DFT results

| formula | space group | case | experimental value | theory | remark | result |
|---|---|---|---|---|---|---|
| LiCuBr2 | - | sheet | - | HSE06+D3(BJ) | - | calculated smallest direct gap 4.060 eV |
| RbAlPBr | Cc | +1.5% biaxial (100) strain at constant perpendicular cell length | - | PBE+D3(BJ) | - | calculated band gap 2.01 eV |
| HfTa2C3 | C2/m | +1.5% uniaxial strain along [010] | - | PET-OMat-S (machine-learned potential) | - | energy relative to the unstrained cell 3.447 meV/atom; uniaxial stress, positive in tension 6.317 GPa |
| SnSiO4 | Cmmm | -2% biaxial strain in the (001) plane | - | SevenNet-0 (machine-learned potential) | - | volume 10.0 Å³ per atom |
| CoAg2Cu | P2/m | under biaxial strain of -1.6% in the (010) plane | - | optB88-vdW | - | magnetic moment 0.34 μB per atom |
| ZrSiO | P4/nmm | - | - | PBEsol | - | volume 13.0 Å³ per atom |
| α-MgSO4 | - | -0.75% strain applied along the [010] axis | unstrained MgSO4 (Cmcm): volume 11.03 Å³/atom (300 K, diffraction) | PET-MAD-S 1.6 (machine-learned potential) | - | volume 11.0 Å³ per atom |
| Ag9InSnBi | P3m1 | +2% biaxial (0001) strain at constant perpendicular cell length | - | PBE | - | mean distance to the nearest neighbour 3.015 Å; shortest distance from Sn to its first shell of neighbours 3.015 Å; longest distance from Sn to its first shell of neighbours 3.102 Å |
| In4AlGaSb6 | P3m1 | under biaxial strain of -1.6% in the (0001) plane | - | PET-MAD-S 1.6 (machine-learned potential) | - | volume 32.3 Å³ per atom |
| TiCrCo4 | F-43m | under biaxial strain of -2.25% in the (001) plane | - | PW91 | - | magnetic moment 1.23 μB per atom |
| Cs2O | Pnma | - | Cs2O (R-3m): band gap 2.0 eV (approximate) | PBEsol | - | calculated band gap 1.66 eV |
| zinc-blende ZnS | F-43m | - | band gap 3.68 eV (zincblende, 300 K) | PBEsol | - | calculated band gap 2.08 eV |
| ZrRuNiSi2 | I-4m2 | - | - | r2SCAN | - | density of states within about 0.2 eV of the Fermi level 0.447 states/eV per atom |
| cubic GaAs | - | +3% biaxial (001) strain at constant perpendicular cell length | unstrained GaAs (F-43m): highest zone-centre phonon 267.5 cm⁻¹ (zone-centre TO phonon) | Tersoff (force field) | without LO-TO splitting | highest zone-center phonon 324 cm⁻¹ |
| BiScO3 | R3c | - | - | PBEsol | - | energy relative to the P4mm structure -89.32 meV/atom |
| tetragonal MoO2 | - | - | volume 11.02 Å³/atom (diffraction) | revPBE | doubtful: the cells may be in different spin or electronic states, so their differences needn't come from the stated change | volume 11.8 Å³ per atom |